| Crystal | Symmetry | Case | Functional | Remark | Result | experiment |
|---|---|---|---|---|---|---|
| CSi2 | P3m1 | neutral C-on-Si antisite (next to 4 C), 24-atom cell | DFT (PBE) | - | average outward relaxation of the first-neighbor shell around the defect -0.220 Å; largest atomic shift in the host crystal 0.228 Å | - |
| Al2NP | R3m | Ga-on-Al substitution (4-fold site), substituted fraction x = 1/14 | HSE06 hybrid DFT | - | computed HOMO-LUMO gap 0.181 eV | - |
| ReSTe | F-43m | (001) facet, slab thickness = 5.1 Å | DFT (PBE) | - | average distance from each atom to its closest neighbor 2.467 Å; geometric slab thickness excluding atomic radii 3.383 Å; shortest interatomic distance 2.309 Å | - |
| LaScSi | I4/mmm | (100) facet, slab thickness = 4.3 Å | DFT (PBE) | - | density of electronic states g(E) within roughly 0.2 eV on either side of the Fermi level 1.305 states/eV per atom | - |
| W2Mo2SeTe7 | P3m1 | neutral vacancy on the W sublattice (next to 3 Se and 3 Te), supercell size: 36 atoms, reference: pure elements | SevenNet-l3i5 (machine-learned potential) | doubtful: it includes the strain energy of another functional's geometry | formation enthalpy 1.9 eV | - |
| W2NiCuAl4 | P4/mmm | Nb substituting for W (next to 8 Al and 4 Cu), 12.5% Nb | AM05 | - | density of electronic states g(E) within roughly 0.4 eV on either side of the Fermi level 0.772 states/eV per atom | - |
| CsKTe3 | Cmc2_1 | (110) facet, slab thickness = 6.9 Å | HSE06@PBE | - | computed band gap 1.8 eV | - |
| KYAl8 | C2/m | - | DFT (PBE) | - | computed band gap 0.0 eV | - |
| copper mercury iodide | P-42m | - | DFT (PBE) | - | average volume per atom 35 Å³/atom | volume 32.40 Å³/atom (diffraction) |
| Ga5P2As2Sb | I-4m2 | - | DFT (PBE) | doubtful: it includes the strain energy of another functional's geometry | formation energy per atom -0.3 eV per atom | - |
| zinc-blende SiGe | - | - | DFT-LDA | - | average volume per atom 21 Å³/atom | - |
| In3Ga2P2As3 | R3m | - | r2SCAN meta-GGA | - | lattice parameter a 4.137 Å; lattice constant c 50.78 Å; ρ 5.102 g/cm^3; average distance from each atom to its closest neighbor 2.491 Å; shortest interatomic distance 2.360 Å | - |
| WMoS2Te2 | P3m1 | neutral W antisite on the Mo site (next to 6 S), cell size N_atoms = 36 | DFT (PBEsol) | - | computed HOMO-LUMO gap 0.019 eV | - |
| CuNi3 | Pm-3m | - | WC | doubtful | magnetic moment per atom 0.4 μB/atom | - |
| CaBe2Ge2 | P4/nmm | (100) surface, 10.1 Å film | PBEsol+D3(BJ) | - | work function 4.1 eV | - |
| NaLiGeTeO6 | R3 | Sn-on-Ge substitution, substituted fraction x = 1/4 | r2SCAN meta-GGA | - | ΔE_sub 0.3 eV | - |
| MgZnO2 | P-6m2 | (11-20) facet, slab thickness = 7.0 Å | r2SCAN meta-GGA | - | average distance from each atom to its closest neighbor 1.961 Å; geometric slab thickness excluding atomic radii 5.437 Å; shortest interatomic distance 1.942 Å | - |
| RhCo | P63/mmc | (10-10) surface, 9.1 Å film | DFT (PBEsol) | - | average distance from each atom to its closest neighbor 2.484 Å; geometric slab thickness excluding atomic radii 8.118 Å; shortest interatomic distance 2.448 Å | - |
| SrCaTi2O6 | I-42m | - | rigid-ion Morse (force field) | doubtful: the cell and its end members may not have kept one structure | mixing energy relative to SrTiO3 and CaTiO3 in the I4/mcm structure 12.34 meV/atom | - |
| zirconium dioxide | Pca2_1 | (100) facet, slab thickness = 8.0 Å | HSE06@PBE | - | computed band gap 5.6 eV | bulk ZrO2 (phase not stated): band gap 5.8 eV (indirect) |
| SiSn | P-6m2 | (0001) facet, H-passivated thin film, t = 21.1 Å | HSE06 hybrid DFT | - | CBM depth below vacuum 4.0 eV | - |
| TiIrO4 | Cmmm | - | DFT (PBEsol) | - | average volume per atom 11 Å³/atom | - |
| ScAlN2 | P4/mmm | (110) surface, 8.7 Å film | DFT (PBE) | - | CBM depth below vacuum 2.2 eV | - |
| Fe2PtNi | Pmmm | - | PET-OMat-S (machine-learned potential) | - | average volume per atom 13 Å³/atom | - |
| Si3C | R3m | (11-20) facet, slab thickness = 6.8 Å | PET-OMat-S (machine-learned potential) | - | surface energy per unit area 0.9 J m-2 | - |
| RuZr | - | film with its surfaces parallel to the (110) planes, thickness ≈ 11 Å, Mo substituted for the outermost Ru | DFT (PBEsol) | - | average distance from each atom to its closest neighbor 2.795 Å; thickness between the outermost atoms 9.204 Å; nearest-neighbor distance between a substituted site and the rest of the film 2.797 Å | - |
| WC-type molybdenum phosphide | - | - | DFT (PBEsol) | - | lattice parameter a 3.210 Å; lattice constant c 3.175 Å; ρ 7.441 g/cm^3; average distance from each atom to its closest neighbor 2.440 Å; shortest interatomic distance 2.440 Å | a = 3.23, c = 3.2 Å (WC type), density 7.34 g/cm³ |
| 6R-tantalum diselenide | R3m | freestanding sheet, 2 layers thick | DFT (PBE) | - | density of electronic states g(E) within roughly 0.2 eV on either side of the Fermi level 0.684 states/eV per atom | - |
| InGaN2 | I-42d | (110) facet, slab thickness = 3.4 Å | DFT (PBE) | - | average distance from each atom to its closest neighbor 1.908 Å; geometric slab thickness excluding atomic radii 1.930 Å; shortest interatomic distance 1.859 Å | - |
| orthorhombic MnCoSi | - | (100) facet, slab thickness = 5.7 Å | DFT (PBE) | - | magnetic moment per atom 1.4 μB/atom | - |
| 2H-tin disulfide | P-3m1 | - | r²SCAN+D3(BJ) | - | lattice parameter a 3.659 Å; lattice constant c 5.954 Å; ρ 4.397 g/cm^3; average distance from each atom to its closest neighbor 2.569 Å; average distance between S and its 3 nearest neighbours 2.569 Å | a = 3.645 Å (CdI2 type (C6)), density 4.5 g/cm³ (288 to 298 K) |
| GaAlN2 | P3m1 | (11-20) facet, slab thickness = 7.9 Å | PBE+D4 | - | computed band gap 2.2 eV | - |